DFT results

Task: estimate the r²SCAN+D4 result for chalcanthite (CuSO4·5H2O).
Answer: cell length a 5.948 angstrom, lattice constant b 6.007 angstrom, lattice parameter c 10.549 angstrom, angle between the b and c axes 77.34 degrees, interaxial angle β 82.43 degrees and interaxial angle gamma 72.75 degrees
Experimentally, CuSO4·5H2O (P-1) has a = 5.968, b = 6.096, c = 10.637 Å (single crystal, 100 K, single-crystal X-ray diffraction, on the paper's own axes).

Q: What does vdW-DF3-opt2 give for Na3VB6O13 (P2_12_12_1, No. 19)?
A: The cell length a is 7.649 angstrom, the lattice constant b is 10.212 angstrom and the lattice parameter c is 12.428 angstrom.
Measurements on it find a = 7.736, b = 10.188, c = 12.57 Å (273 K, diffraction, on the paper's own axes).

Task: estimate the PBEsol result for Ni2In-type MnPtGa.
Answer: spin moment at the Mn site 3.40 Bohr magnetons

Task: estimate the r²SCAN0 result for Ag2WO4 (Pnn2, No. 34).
Answer: formation energy -1.39 eV/atom
Measurements on Ag2WO4 (phase not stated) find a formation enthalpy of -221.2 kcal/mol, or -1.37 eV/atom (298 K).

Q: What does HSE06 give for Tl2Te (C2/c, No. 15)?
A: The cell length a is 16.101 angstrom, the lattice constant b is 9.125 angstrom, the lattice parameter c is 32.025 angstrom and the interaxial angle β is 98.98 degrees.

Q: What does LAK give for HfAu (P4/nmm)?
A: The cell volume per atom is 20.1 Å3/atom.

Q: What does r²SCAN+D3 give for Tl2Ba2CaCu2O8 (I4/mmm, No. 139)?
A: The spin moment at the Cu site is 0.43 Bohr magnetons.

Task: estimate the vdW-DF3-opt2 result for Pb2V2O5(SeO3)2 (P-1, No. 2).
Answer: cell volume per atom 14.0 Å3/atom
Experimentally, Pb2V2O5(SeO3)2 (P-1) has a volume of 14.04 Å³/atom (293 K, diffraction).

Q: What does PBE give for A15 V3Ge (Pm-3n, No. 223)?
A: The cell volume per atom is 13.5 Å3/atom.
Experiment gives V3Ge (Pm-3n) a volume of 13.65 Å³/atom (diffraction).

Task: estimate the r²SCAN+D4 result for Na2Ti2Sb2O (I4/mmm).
Answer: formation energy -1.26 eV/atom

Q: What does HSE06+D3 give for TmIn3 (Pm-3m)?
A: The cell length a is 4.495 angstrom.
When it is measured, a = 4.549 Å (diffraction).

Q: What does HSE06 give for cubic Y2O3 (at the r2SCAN geometry)?
A: The computed electronic band gap is 5.65 eV.
Measurements on it find a band gap of 5.8 eV.

Task: estimate the PBE+D3 result for Pd.
Answer: cell length a 3.890 angstrom
In experiments on it, a = 3.89 Å (fcc).

Q: What does BLYP give for In2Te3 (Imm2, No. 44)?
A: The formation energy is -0.39 eV/atom.
In experiments on In2Te3 (F-43m), the formation enthalpy is -191.6 kJ/mol (298.15 K).

Q: What does vdW-DF-cx give for CoPS3 (C2/m, No. 12)?
A: The longitudinal wave velocity vl is 4.29 km/s, the transverse sound velocity vt is 2.25 km/s and the θD is 253 K.

Q: What does HSE06 give for spinel ZnCr2O4 (geometry optimized at the r²SCAN+rVV10 level) (remark: on the structure from r²SCAN+rVV10, of the electrons alone, at long wavelengths)?
A: The refraction index is 2.09 and the birefringence Δn is 0.000.